Simulation summary

ordered In0.5Ga0.5S, 2D form; DFT-PBEsol (remark: without LO-TO splitting); highest zone-center phonon frequency: 334 cm⁻¹
AgCuHgI4 (P222), +0.8% biaxial strain in the (100) plane; GFN1-xTB (tight binding) (remark: without LO-TO splitting); highest zone-center phonon frequency: 177 cm⁻¹
Pd2Co2GeSi (P-6m2); PET-OMat-S (machine-learned potential) (remark: not the ground state; without LO-TO splitting); highest zone-center phonon frequency: 313 cm⁻¹
Bi2O2Se (I4/mmm), -2.4% uniaxial strain along [001], other dimensions held; DFT-PBEsol (remark: without LO-TO splitting); highest zone-center phonon frequency: 439 cm⁻¹
Fe2CoPt2Ni3 (Pmm2); PET-OMat-S (machine-learned potential) (remark: without LO-TO splitting); highest zone-center phonon frequency: 255 cm⁻¹
AuP2SbSe6 (C2); MACE-MPA-0+D3(BJ) (machine-learned potential) (remark: without LO-TO splitting); highest zone-center phonon frequency: 425 cm⁻¹
B2Al2P3As (Amm2); DFT-PBEsol (remark: without LO-TO splitting); highest zone-center phonon frequency: 651 cm⁻¹
WSeS (P-6m2); PBE+D3(BJ) (remark: without LO-TO splitting); highest zone-center phonon frequency: 427 cm⁻¹ [experiment: WSeS (Janus 2H-type monolayer, P3m1): highest zone-centre phonon = 420 cm⁻¹ (monolayer, 298 K, Raman)]